NbReS3Te in P3m1, no. 156 / LDA / DOS within ~0.2 eV of EF: 0.948 states/eV per atom
AgNiPBr in R3m / r2SCAN / DOS within ~0.2 eV of EF: 0.635 states/eV per atom / mean Fermi speed: 2.618 10⁵ m/s
MoSi2-type Au2Al, ε_[001] = -3%, uniaxial / PET-OMat-S (machine-learned potential) (remark: without LO-TO splitting) / highest optical phonon frequency at Γ: 175 cm⁻¹
PbAu2O4 in I41/a / PBE (remark: doubtful: it includes the strain energy of another functional's geometry) / formation energy: -0.5 eV atom⁻¹
Rb4Sb3Br3 in Cm / PBEsol / first-shell ⟨d⟩ at the Rb site: 3.753 Å
TaNbC2 in P-6m2, no. 187, ε_biax = +2.4% in the (11-20) plane, all other strains zero / PBE / DOS within ~0.2 eV of EF: 0.892 states/eV per atom / mean Fermi speed: 3.163 10⁵ m/s / energy relative to the unstrained structure: 28.89 meV per atom / mean in-plane stress σ∥ (positive = tensile): 15.69 GPa
51R-SiC in R3m, no. 160 / MACE-MPA-0 (machine-learned potential) / volume: 11 Å³/atom [experiment: volume 10.34 Å³/atom (51-layer polytype, diffraction)]
hcp Au, biaxial ε∥ = -1.6%, (11-20) plane / PBE+D3 (remark: without LO-TO splitting) / highest optical phonon frequency at Γ: 157 cm⁻¹
HfV4S5Se5 in P3m1, no. 156, at 2 GPa / PBE+D3(BJ) / volume: 18 Å³/atom
2H-BaMnO3 in P6_3/mmc, no. 194, magnetic ordering: ferromagnetic / PBE / magnetization M: 0.6 μ_B/atom
Nb2CuAl in Pmmm, no. 47, biaxial ε∥ = +1%, (001) plane / PET-OMat-S (machine-learned potential) / energy relative to the unstrained structure: 2.323 meV per atom / mean in-plane stress σ∥ (positive = tensile): 2.137 GPa
α-Ti2O3 / SevenNet-0 (machine-learned potential) / volume: 11 Å³/atom [experiment: volume 10.44 Å³/atom (diffraction)]